First-principles data

## CsSe (space group P-6m2, no. 187)
HSE06 hybrid DFT results
calculated minimum direct energy gap: 2.397 eV

## Ti2Ag (space group I4/mmm), +2% uniaxial strain along [100], other dimensions held
r2SCAN meta-GGA results
remark: without LO-TO splitting
highest optical phonon frequency at Γ: 289 cm⁻¹

## MgTe (space group F-43m), -2% uniaxial strain along [110]
DFT (PBEsol) results
calculated minimum direct energy gap: 2.276 eV
experimental value: unstrained MgTe (F-43m): band gap 3.67 eV (2 K)

## InGaAl3P5 (space group R3m)
DFT (PBEsol) results
bulk modulus K: 82 GPa

## Pb4Se2TeS (space group Cm, no. 8)
DFT (PBEsol) results
shear sound speed (polycrystalline): 1.876 km/s
Debye temperature ΘD from the average sound velocity: 202.6 K

## IrNi (space group Pm-3m, no. 221)
r2SCAN meta-GGA results
remark: without LO-TO splitting
highest optical phonon frequency at Γ: 242 cm⁻¹

## BaCrF6 (space group R-3m, no. 166), 8 GPa
DFT-LDA results
average volume per atom: 11.9 A^3/atom
experimental value: BaCrF6 (R-3m) at ambient pressure: volume 13.83 Å³/atom (diffraction)

## Pb4ZnTeSe4 (space group I4/m, no. 87)
PET-OMAD-S (machine-learned potential) results
bulk modulus K: 45 GPa

## DyTi2Co2 (space group I4/mmm), +1.5% uniaxial strain along [100], other dimensions held
r2SCAN meta-GGA results
net magnetic moment μ: 1.02 Bohr magnetons per atom

## Hf3NbCN3 (space group Pmm2, no. 25)
PET-OMAD-S (machine-learned potential) results
modulus of rigidity (Hill average): 159.0 GPa
Young's modulus E in the Hill approximation: 397.6 GPa
ν (Hill average): 0.250
longitudinal wave speed cL in a polycrystal: 6.185 km/s
shear sound speed (polycrystalline): 3.571 km/s
Debye temperature ΘD from the average sound velocity: 525.1 K

## wurtzite BP (space group P63mc)
r2SCAN meta-GGA results
lowest zone-centre optic mode frequency (negative when imaginary): 223.9 cm⁻¹
average ε∞: 8.677
n∞ (orientational average): 2.946
birefringence (ne − no): 0.086
experimental value: BP (F-43m): electronic permittivity 7.8 (300 K), refractive index 3.25 (at 589 nm)

## ScZrAg4Ga2 (space group P-6m2, no. 187)
DFT (PBEsol) results
lowest zone-centre optic mode frequency (negative when imaginary): 46.52 cm⁻¹
phonon contribution to the basal-plane electrical resistivity at 300 K: 23.23 μΩ cm
phonon resistivity ρph parallel to c at T = 300 K: 98.88 μΩ cm
EPC constant λ: 0.316
electron mean free path at 300 K: 7.844 nm

## wolframite-type scandium tantalate
r2SCAN+SOC results
average volume per atom: 11.6 A^3/atom

## NaSeO4 (space group P-1, no. 2)
HSE06 hybrid DFT results
calculated electronic band gap: 5.54 eV

## CaGe3S4 (space group Pm, no. 6), (010) plane strained biaxially by +2.4%, remaining dimensions unchanged
GW (G0W0 from r2SCAN) results
calculated minimum direct energy gap: 1.240 eV

## tantalum metal (Ta) (space group Im-3m, no. 229), uniaxial strain ∥ [111]: -1.2%
DFT (PBEsol) results
calculated electronic band gap: 0.00 eV
experimental value: unstrained Ta (Im-3m): band gap 0 eV (a metal, no gap)

## LaAuInGe2 (space group I-4m2)
DFT (PBEsol) results
bulk modulus K: 84 GPa

## Li5AgCu4 (space group Cmmm, no. 65)
HSE06 hybrid DFT results
near-Fermi-level density of states (DOS, window half-width ≈ 0.2 eV): 0.269 states/eV per atom

## LuNiSiN (space group P4/nmm, no. 129)
r2SCAN meta-GGA results
C33: 348.1 GPa
C44: 106.2 GPa
ν (Hill average): 0.287
longitudinal wave speed cL in a polycrystal: 5.652 km/s
shear sound speed (polycrystalline): 3.088 km/s
Debye temperature ΘD from the average sound velocity: 436.3 K

## CsCl-type LiPd (space group Pm-3m, no. 221), (111)-plane biaxial strain: +2%
PET-MAD-S 1.6 (machine-learned potential) results
remark: without LO-TO splitting
highest optical phonon frequency at Γ: 394 cm⁻¹

## Nb3Ru2Cu (space group P4/mmm, no. 123)
r2SCAN meta-GGA results
average volume per atom: 15.5 A^3/atom

## SrAuAs (space group P-6m2, no. 187)
HSE06 hybrid DFT results
calculated electronic band gap: 0.00 eV

## BeCdGe2As4 (space group I-4), +1% uniaxial strain along [001]
DFT (PBEsol) results
lowest zone-centre optic mode frequency (negative when imaginary): 63.97 cm⁻¹

## Pd2AgZn (space group P4/mmm)
r2SCAN+D3(BJ)-ATM results
near-Fermi-level density of states (DOS, window half-width ≈ 0.2 eV): 0.226 states/eV per atom

## Y3AgZn2 (space group P4/mmm, no. 123)
DFT (PBEsol) results
near-Fermi-level density of states (DOS, window half-width ≈ 0.2 eV): 0.948 states/eV per atom
modulus of rigidity (Hill average): 33.57 GPa
Young's modulus E in the Hill approximation: 86.69 GPa
C11: 99.82 GPa
C12: 57.02 GPa
C13: 52.14 GPa

## cyclohexasulfur (sulphur), 1 GPa
HSE06+D3 results
remark: without LO-TO splitting
highest optical phonon frequency at Γ: 497 cm⁻¹
experimental value: S (R-3) at ambient pressure: highest zone-centre phonon 471 cm⁻¹ (183 K, Raman)

## VPbO2 (space group R-3m, no. 166), uniaxial strain ∥ [11-20]: -2%
r2SCAN meta-GGA results
net magnetic moment μ: 0.46 Bohr magnetons per atom

## MnPt5 (space group Cmmm, no. 65)
HSE06 hybrid DFT results
near-Fermi-level density of states (DOS, window half-width ≈ 0.2 eV): 0.453 states/eV per atom
spin polarization ratio near the Fermi energy: 10.84 %
largest single-site spin moment (m_max): 4.353 μB

## BaZnMgTe3 (space group Cmcm, no. 63)
PET-MAD-S 1.6 (machine-learned potential) results
remark: without LO-TO splitting
highest optical phonon frequency at Γ: 288 cm⁻¹

## ordered Si0.5Ge0.25Sn0.25 (space group Pmm2, no. 25)
SCAN results
near-Fermi-level density of states (DOS, window half-width ≈ 0.2 eV): 0.068 states/eV per atom

## NbWSe2Te2 (space group P-6m2, no. 187)
PBEsol+DMFT results
largest persistent d-electron local moment in the paramagnet: 0.277 μB
largest unscreened (instantaneous) d-shell local moment: 1.754 μB
quasiparticle mass enhancement factor m*/mb: 1.107

## Ti2RuMoN4 (space group P-6m2, no. 187)
HSE12+SOC results
calculated electronic band gap: 0.00 eV